First-principles data

| Crystal | Space group | Case | Theory | Remark | Result | expt. |
|---|---|---|---|---|---|---|
| Sr₂CdAs₂ | Cmc2₁ | neutral As-site vacancy (V_As) (8-fold site), 30-atom cell | HISS | - | calculated largest spacing between adjacent energy levels near the Fermi level 0.518 eV; calculated electronic gap between occupied and empty levels 0.477 eV; net μ_spin per cell 1 μB; maximum local spin moment 0.105 μB | - |
| orthorhombic copper metagermanate | - | substitutional Bi impurity at the Ge site (Bi_Ge), 12.5% Bi | HSE06+D3(BJ) | not the ground state; doubtful | calculated largest spacing between adjacent energy levels near the Fermi level 1.383 eV | undoped CuGeO3 (orthorhombic chain germanate, Pmma): band gap = 3.5 eV (optical absorption) |
| SiSSe | Cmmm | - | DSH | - | calculated largest spacing between adjacent energy levels near the Fermi level 3.775 eV; calculated electronic gap between occupied and empty levels 3.775 eV | - |
| KGdTe₂ | R3̄m | neutral Gd-site vacancy (V_Gd), 28-atom cell | hybrid DFT (HSE06) | doubtful: the k-points may have missed a band edge, or a crossing of bands | calculated largest spacing between adjacent energy levels near the Fermi level 2.009 eV | - |
| Sn₃Br₂I₄ | P3̄m1 | - | DFT (r2SCAN) | - | calculated largest spacing between adjacent energy levels near the Fermi level 1.904 eV; calculated electronic gap between occupied and empty levels 1.904 eV | - |
| Zr3GeO8 | Fmm2 | Br substituting for O (4-fold site), 1 in 16 | optB88-vdW | - | calculated largest spacing between adjacent energy levels near the Fermi level 2.668 eV; calculated electronic gap between occupied and empty levels 0.314 eV | - |
| lanthanum yttriate | Imma | substitutional Lu impurity at the La site (Lu_La), 1 in 6 | vdW-DF-cx | - | calculated largest spacing between adjacent energy levels near the Fermi level 3.393 eV; calculated electronic gap between occupied and empty levels 3.393 eV | - |
| rubidium bisulfide | Cmcm | - | WC | - | calculated largest spacing between adjacent energy levels near the Fermi level 2.957 eV; calculated electronic gap between occupied and empty levels 2.957 eV | - |